Simulation summary

According to GGA-PBE, a (110) film of KCl (about 8 Å thick) has an ionization potential of 5.53 eV.
At the DFT-LDA level, a (001) slab of B1 carborundum (16.2 Å thick film) shows a DOS within ~0.2 eV of E_F of 0.204 states/eV per atom.
According to revPBE, the (11-20) surface of Sn2GeSeTe2 (P3m1) (6.4 Å film) has a CBM depth below vacuum of 4.00 eV.
At the HSEsol level, manganese replacing ruthenium (next to 3 Ge, 6 Ru and 4 Si) in ordered RuGe0.5Si0.5 (P2_1) (substituted fraction x = 1/16) shows a calculated largest gap near E_F of 0.374 eV and a calculated gap between the highest occupied and lowest unoccupied levels of 0.374 eV. When undoped RuGe0.5Si0.5 (alloy, P213) is measured, the band gap is 0.2 eV (electrical transport).
According to PET-OMat-S (machine-learned potential), an ultrathin sheet of TiAsI (P3m1) (1L nanosheet) (remark: doubtful: it includes the strain energy of another functional's geometry) has a formation enthalpy of -0.58 eV atom⁻¹.
According to GGA-PBE, a neutral hydrogen interstitial defect in ordered Zn0.5Cd0.5Al2O4 (F-43m) (28 atoms per supercell) has a maximum change in position of a host atom of 0.683 Å.
At the AM05 level, a (11-20) slab of zirconium tungsten carbide (ZrWC2) (P-6m2) (4.6 Å thick film) shows a DOS within ~0.2 eV of E_F of 0.790 states/eV per atom.
At the GGA-PBE level, nitrogen replacing oxygen (next to 1 Cu) in silver copper oxide (Ag3Cu5O4) (Pm) (dopant: N, 25%) shows a calculated largest gap near E_F of 0.346 eV and a calculated gap between the highest occupied and lowest unoccupied levels of 0.000 eV.
According to GGA-PBEsol, ordered GaSb0.25As0.75 (P-43m) has a unit-cell parameter a of 5.799 Å.
At the MEAM (force field) level, intermetallic Co2Ni (P-3m1) shows a Hill-averaged shear modulus G_H of 88.52 GPa, a Young's modulus (Voigt–Reuss–Hill average) of 232.5 GPa, an elastic stiffness c11 of 338.8 GPa, an elastic stiffness c12 of 148.0 GPa, an elastic stiffness c13 of 139.3 GPa and an elastic stiffness c33 of 336.0 GPa.
At the mBJ level, Zn3CdGe2Si2O12 (P1) shows a CBM effective mass of 0.36 mₑ.
At the GGA-PBEsol level, a neutral P-on-Al antisite (next to 2 As and 2 P) in Al5P4As (Cm) (30-atom cell, from the pure elements) (remark: doubtful: it relaxed to a cell whose proportions differ from the given one's by over 8%) shows a ΔE_f of 2.72 eV.
At the WC level, Zn substituting for Al (next to 8 Al and 4 W) in NbWAl6 (P4/mmm) (8.33% Zn) shows a DOS within ~0.4 eV of E_F of 0.333 states/eV per atom.
At the r²SCAN level, a neutral vacant gold site in intermetallic Pd2Au (Immm) (27 atoms per supercell) (remark: doubtful) shows a DOS within ~0.4 eV of E_F of 1.036 states/eV per atom.
At the PET-OMAD-S (machine-learned potential) level, Hf3TiN4 (Pm-3m) shows an E_mix (ref. HfN and TiN, both Fm-3m) of 16.69 meV atom⁻¹.
At the r²SCAN level, a neutral vacant beryllium site (8-fold site) in intermetallic Be5Zr (P6/mmm) (54 atoms per supercell) shows a DOS within ~0.4 eV of E_F of 0.266 states/eV per atom.